Computed values

Na3Ba2SrAsSb2 (Amm2) by PET-OMat-S (machine-learned potential) => formation energy -0.84 eV atom⁻¹
Sr₃Sb₂O₈ (R3̄m) by TM => calculated band gap Eg 2.88 eV
B2SbAs (P-4m2) by DFT-HSE06 => second-order elastic constant C33 247.9 GPa, second-order elastic constant C44 129.5 GPa, isotropic Poisson ratio (VRH) 0.158, Vickers hardness HV from an empirical formula 16.85 GPa, polycrystalline P-wave velocity 6.891 km s⁻¹, aggregate shear-wave velocity VS 4.393 km s⁻¹
C₁₂H₁₁Cl₃CoN₆ (P1̄), at 2 GPa by r2SCAN+rVV10 => volume 10.4 Å3/atom [observed: C12H11Cl3CoN6 (P-1) at ambient pressure: volume 11.87 Å³/atom (100 K, diffraction)]
HfTaO₄ (P4̄2₁m) by TPSS => near-Fermi-level density of states (DOS, window half-width ≈ 0.4 eV) 0.498 states/eV per atom
Pb₃GeO (Pm3̄m) by DFT-PBEsol => bulk modulus B0 63 GPa
AlSiO₃ (P3̄1m), +0.5% biaxial strain in the (0001) plane by GLLB-SC => hole effective mass (harmonic mean over directions) 0.934 m_0
NaRuO3 (P21/c) by DFT-r2SCAN (remark: doubtful: it includes the strain energy of another functional's geometry) => formation energy -1.30 eV atom⁻¹
Na2CaBe2F8 (R-3m) by SG4 => electron band mass 0.60 m_0
Co₂Rh₂NiAg (Amm2) by SevenNet-0 (machine-learned potential) => G_VRH 58.37 GPa, aggregate Young's modulus Y (VRH) 159.3 GPa, isotropic Poisson ratio (VRH) 0.365, polycrystalline P-wave velocity 5.207 km s⁻¹, aggregate shear-wave velocity VS 2.403 km s⁻¹, θD from elastic constants 339.1 K
chalcopyrite silver gallium ditelluride by DFT-PBEsol => G_VRH 18.46 GPa, aggregate Young's modulus Y (VRH) 49.32 GPa, second-order elastic constant C11 66.77 GPa, second-order elastic constant C12 42.40 GPa, second-order elastic constant C13 42.37 GPa
Sr5N2Se2 (C2/m), +3% biaxial strain in the (001) plane by DFT-r2SCAN => volume 27.6 Å3/atom
CuAu₅ (P2/m) by DFT-PBEsol => near-Fermi-level density of states (DOS, window half-width ≈ 0.2 eV) 0.277 states/eV per atom
Mg3TeSe2 (Immm), +2% biaxial strain in the (010) plane by DFT-r2SCAN => hole effective mass (harmonic mean over directions) 0.550 m_0, energy relative to the unstrained structure 6.395 meV atom⁻¹, average in-plane stress (tensile positive) 2.198 GPa
AgNi₂IO₆ (R3), -1% biaxial strain in the (0001) plane by DFT-r2SCAN (remark: not the ground state) => volume 11.4 Å3/atom
Ru3Ir (P3m1), -3.6% biaxial strain in the (0001) plane, other dimensions held by DFT-PBEsol => mean nearest-neighbour (NN) spacing 2.586 angstrom, shortest Ru–X distance (X in the first shell) 2.564 angstrom, longest center-to-vertex distance in the Ru coordination polyhedron 2.650 angstrom
IrNi₅ (P6̄2m), +1.5% biaxial strain in the (0001) plane by rMS-RPBEl => near-Fermi-level density of states (DOS, window half-width ≈ 0.2 eV) 1.322 states/eV per atom, spin polarization near EF -60.42 %, largest on-site spin moment 0.811 μ_B
low quartz (silicon(IV) oxide), +3.6% shear strain between [11-20] and [0001] by DFT-r2SCAN => absorption edge at α = 10 μm⁻¹ 8.422 eV, R(589 nm) 4.539 %, refractive index n (λ = 589 nm) 1.542, imaginary refractive index (589 nm) 0.000, refractive index n (λ = 193 nm) 1.670, imaginary refractive index (193 nm) 0.000 [observed: unstrained SiO2 (quartz, P3121): refractive index 1.55 (average index)]
ordered In₀.₅Ga₀.₅S₀.₅Se₀.₅ (Pmn2₁), -1% biaxial strain in the (001) plane by DFT (LDA) (remark: doubtful: it relaxed to a cell whose proportions differ from the given one's by over 8%) => volume 21.7 Å3/atom
FePt3 (I4/mmm) by DFT (LDA) (remark: doubtful: the result may have an error that comes from the set-up or the analysis) => magnetocrystalline anisotropy energy (positive for an easy axis) -0.243 meV atom⁻¹, E_MCA/V (easy axis positive) -2.782 MJ/m³ [observed: FePt3 (chemically disordered, Fm-3m): magnetic anisotropy constant 0.006 MJ/m³ (film, uniaxial Ku, disordered by ion irradiation)]
Ni₆AlTe₂ (I4mm), -1.5% uniaxial strain along [001] by DFT-r2SCAN => near-Fermi-level density of states (DOS, window half-width ≈ 0.2 eV) 0.597 states/eV per atom, energy relative to the unstrained structure 0.670 meV atom⁻¹, uniaxial stress σ (positive in tension) -0.847 GPa
KHg₄Bi₃ (P4/mmm), -4.5% biaxial strain in the (001) plane by DFT-r2SCAN => a 5.481 angstrom, c-axis lattice parameter 8.650 angstrom, calculated density 9.382 g cm⁻³, mean nearest-neighbour (NN) spacing 3.133 angstrom, shortest Hg–X distance (X in the first shell) 3.004 angstrom, longest center-to-vertex distance in the Hg coordination polyhedron 3.158 angstrom
ordered Sr₀.₅Ca₀.₅PbSe₂ (Imma) by MACE-MPA-0 (machine-learned potential) => G_VRH 25.17 GPa, aggregate Young's modulus Y (VRH) 63.10 GPa, isotropic Poisson ratio (VRH) 0.253, polycrystalline P-wave velocity 3.570 km s⁻¹, aggregate shear-wave velocity VS 2.053 km s⁻¹, θD from elastic constants 218.9 K
ordered Mg₀.₆Zn₀.₄Se₀.₄Te₀.₆ (Imm2) by PET-OMat-S (machine-learned potential) => bulk modulus B0 41 GPa
La₂Ir₃GaSi₄ (P4̄m2), at 3 GPa by DFT-r2SCAN => near-Fermi-level density of states (DOS, window half-width ≈ 0.2 eV) 0.581 states/eV per atom
ordered Mg₀.₅Zn₀.₅S₀.₅Se₀.₅ (P6₃mc) by DFT-PBEsol => formation energy -1.03 eV atom⁻¹
Cd₃SeTe₂ (I4/mmm), at 3 GPa by DFT-PBEsol => volume 24.4 Å3/atom
B2AsP (P-4m2) by rMGGAC => electron band mass 0.33 m_0
Nb₄Ru₂CoCu (Amm2) by DFT-PBEsol => volume 14.9 Å3/atom
Sr₄Au₃Sb (I4/mmm) by LDA (VWN) => near-Fermi-level density of states (DOS, window half-width ≈ 0.2 eV) 0.568 states/eV per atom
ordered Zr₂Al₀.₅In₀.₅ (Cm) by HSE12s => near-Fermi-level density of states (DOS, window half-width ≈ 0.4 eV) 0.776 states/eV per atom
CaZrN2 (I-42d) by PET-MAD-S 1.6 (machine-learned potential) (remark: doubtful: the cell is unstable against strain in DFT) => G_VRH 23.61 GPa, aggregate Young's modulus Y (VRH) 63.73 GPa, second-order elastic constant C11 194.6 GPa, second-order elastic constant C12 73.20 GPa, second-order elastic constant C13 96.76 GPa, second-order elastic constant C33 72.97 GPa